First-principles data

| Crystal | Symmetry | Case | Theory | Remark | Result | experiment |
|---|---|---|---|---|---|---|
| Pt₂CuAl | P4/mmm | uniaxial strain ∥ [110]: +1.5% | PBE | - | cell volume per atom 14 A^3/atom | - |
| BaSr₂Ti₃O₉ | P4/mmm | (001) biaxial strain, ε = -1.6% | PET-OMat-S (machine-learned potential) | - | E(ε) − E(0) 7.051 meV per atom; average of the two in-plane principal stresses (tension taken as positive) -5.806 GPa | - |
| Al₂Cu | P3̄m1 | uniaxial strain ∥ [11̄00]: +0.5% | PBEsol | - | D(E) averaged from about 0.2 eV below to about 0.2 eV above E_F 0.244 states/eV per atom; mean Fermi velocity ⟨v_F⟩ 10.06 10⁵ m/s; E(ε) − E(0) 0.059 meV per atom; σ (uniaxial, tension positive) 0.523 GPa | - |
| monoclinic Na₂CO₃ | - | (001) biaxial strain, ε = -0.75% | PBEsol+D3(BJ) | - | cell volume per atom 11 A^3/atom | unstrained Na2CO3 (C2/m): volume = 11.39 Å³/atom (110 K, diffraction) |
| CdHgSSe | R3m | -1.5% uniaxial strain along [0001] | revPBE+D3(BJ) | doubtful: so small a gap may close between the k-points | calculated energy gap 0.0 eV | - |
| AlB₇N₈ | Cm | - | PBE+D3(BJ) | - | cell volume per atom 10 A^3/atom | - |
| HfCr2N3 | I4/mmm | - | LAK | - | D(E) averaged from about 0.2 eV below to about 0.2 eV above E_F 0.242 states/eV per atom; DOS spin polarization near E_F 22.17 %; maximum local spin moment 2.923 Bohr magnetons | - |
| Mg₄ZrN₄ | P4̄3m | (001) biaxial strain, ε = +1% | PET-OMAD-S (machine-learned potential) | - | E(ε) − E(0) 2.119 meV per atom; average of the two in-plane principal stresses (tension taken as positive) 2.544 GPa | - |
| CoPd₃Si₄ | Pm | under an applied pressure of 8 GPa | PBE | - | D(E) averaged from about 0.2 eV below to about 0.2 eV above E_F 0.279 states/eV per atom | - |
| SiO₂ | Cmce | uniaxial strain ∥ [010]: +0.5% | PBEsol | - | longest O–X distance (X = first-shell neighbor) 1.620 Å; average transverse strain -0.054 % | - |
| GaAlO₃ | R3c | - | PBE | - | crystallographic density D_x 5.120 g/cm³; average distance from each atom to its closest neighbor 1.901 Å | - |
| TaSTe | P6̄m2 | cell parameters taken from ReSTe | rev-vdW-DF2 | - | calculated energy gap 0.0 eV | - |
| FeCoSeTe | - | freestanding sheet | revPBE | doubtful | WF 3.7 eV | - |
| Ba₂TiSnO₆ | Fm3̄m | - | PBE | - | cell volume per atom 14 A^3/atom | - |
| rock-salt GaP | Fm-3m | - | GFN1-xTB (tight binding) | - | relative energy vs. the sphalerite-type polymorph 350.1 meV per atom | - |
| NaAgLu2O4 | I-4m2 | - | PBEsol | doubtful | calculated smallest valence-to-conduction band gap at the same k-point 2.545 eV | - |